DFT results

Q: What does HSE06 give for Cs2TlScF6 (cesium thallium scandium fluoride) (Fm-3m)?
A: The calculated band gap is 6.22 eV.

Q: What does HSE06 give for Mg2N3Sb (C2/m)?
A: The calculated band gap is 3.46 eV.

Measurements on AgSCN (C2/c) find a band gap of 3.4 eV (powder, nanostructure, diffuse reflectance).
Task: estimate the DD-r²SCANH with spin-orbit coupling result for silver thiocyanate (R3m).
Answer: calculated band gap 4.61 eV

Task: estimate the r2SCAN result for KO13P4Ta (P212121).
Answer: calculated band gap 4.32 eV

Task: estimate the HSE06 result for niobium dioxide chloride (P21/m).
Answer: calculated band gap 3.95 eV

Q: What does HSE06 give for PbBi2S4 (lead bismuth sulfide) (Imma)?
A: The calculated band gap is 0.45 eV.

Q: What does HSE06 give for KLiS (potassium lithium sulfide) (P4/nmm)?
A: The calculated band gap is 4.17 eV.

Task: estimate the GW (G₀W₀@r²SCAN) result for B12C2LiNa (Pm).
Answer: calculated band gap 2.53 eV

Task: estimate the GW (G₀W₀@r²SCAN) result for sodium tellurite (Cc).
Answer: calculated band gap 5.34 eV

In experiments on BiNbO4 (phase not stated), the band gap is 3.5 eV.
Task: estimate the HSE06 result for BiNbO4 (C2/c).
Answer: calculated band gap 3.66 eV

Experiment gives AgGaSSe (alloy, I-42d) a band gap of 2.33 eV (nanostructure, UV-vis absorption edge extrapolation).
Q: What does HSE06 give for AgGaSSe (I212121)?
A: The calculated band gap is 1.83 eV.

Q: What does r2SCAN give for Cs2F5OV (I4mm)?
A: The calculated band gap is 3.32 eV.

Q: What does HSE06 give for Y4CdCl12 (yttrium cadmium chloride) (C2/m)?
A: The calculated band gap is 0.81 eV.

Q: What does HSE06 give for NaAgSe (sodium silver selenide) (Pnma)?
A: The calculated band gap is 0.81 eV.

Task: estimate the HSE06 result for LiAlSb (lithium aluminum antimonide) (P-3m1).
Answer: calculated band gap 0.49 eV

Q: What does r2SCAN give for NaBaAlH6 (sodium barium aluminum hydride) (F-43m)?
A: The calculated band gap is 3.34 eV.

Q: What does HSE06 give for CuCrF6 (P-1)?
A: The calculated band gap is 3.10 eV.

Q: What does r2SCAN give for half-Heusler CoHfSb (F-43m)?
A: The calculated band gap is 1.30 eV.

Q: What does GW (G₀W₀@r²SCAN) give for PtHfO4 (Cmmm)?
A: The calculated band gap is 2.34 eV.

Q: What does r2SCAN give for YZn3C (yttrium zinc carbide) (Cmcm)?
A: The calculated band gap is 0.00 eV.

Task: estimate the PBEsol result for Li3MgPd2Si2 (R3m).
Answer: calculated band gap 0.00 eV

In the lab, HgI2 (P42/nmc) shows a band gap of 2.13 eV.
Q: What does HSE06 give for mercuric iodide (P-3m1)?
A: The calculated band gap is 2.03 eV.

Q: What does r2SCAN give for Na2AgSb (Cmcm)?
A: The calculated band gap is 0.88 eV.

Task: estimate the HSE06 result for Br9Cs3Ge2 (P3m1).
Answer: calculated band gap 1.18 eV